crystal; space group; system; lab value; method; remark; result
Fe₃GeS₄O; P-6m2; -; -; PBEsol; -; net spin moment 1.21 μB per atom
Ni₄MgGe; P-6m2; -; -; PET-OMat-S (machine-learned potential); -; volume per atom 12.1 Å³ per atom
3C-SiC; F-43m; +3.6% uniaxial strain along [110]; unstrained SiC (F-43m): volume 10.35 Å³/atom (diffraction); r2SCAN; -; volume per atom 10.6 Å³ per atom
Zn5S4Te; I-4m2; +1.5% biaxial strain in the (001) plane, other dimensions held; -; PBEsol; -; calculated minimum direct band gap 1.090 eV
GaS; I4/mcm; at 2 GPa; GaS (hexagonal, P63/mmc) at ambient pressure: smallest direct gap 3.05 eV; SCAN; -; calculated minimum direct band gap 0.237 eV
RbCaBr2I; Pmma; -; -; r2SCAN+D4; -; E_f -2.22 eV atom⁻¹
cubic SrHfO3; Pm-3m; at 9 GPa; -; LDA; doubtful; directionally averaged hole effective mass (harmonic mean) 1.238 m₀
Ti₂ZrN₃; P-3m1; -; -; PBE; -; E_f -1.58 eV atom⁻¹
In₃P₂Sb; C222; -; -; PET-MAD-S 1.6 (machine-learned potential); -; E_f -0.28 eV atom⁻¹
Sc2YAl2N5; R-3m; -; -; r2SCAN; -; effective mass of electrons 0.33 m₀
WMoP2Cl2; P-6m2; -; -; LDA; doubtful: it includes the strain energy of another functional's geometry; E_f -0.19 eV atom⁻¹
Sn₅Si₇; Cm; (001) plane strained biaxially by +2%, remaining dimensions unchanged; -; PET-OMAD-S (machine-learned potential); -; "ΔE vs. the undeformed cell 8.903 meV atom⁻¹; mean in-plane stress (negative in compression) 2.677 GPa"
ordered Ge₀.₅Si₀.₅N; R3m; -; -; PBE+D3(BJ); -; "theoretical density 4.063 g/cm3; mean nearest-neighbour distance 1.820 angstrom; lattice parameter a 2.945 angstrom; c-axis length 21.02 angstrom; mean bond length between the Ge site and its 3 nearest neighbours 2.010 angstrom"
TlGaAlP₃; Imm2; -; -; PBE; -; calculated band gap E_g 0.70 eV
Sr2SnZrO6; Fm-3m; -; -; PBE; -; E_f -2.77 eV atom⁻¹
LaLuAl₂O₆; R32; -; -; PBE0@PBE; doubtful; calculated minimum direct band gap 7.852 eV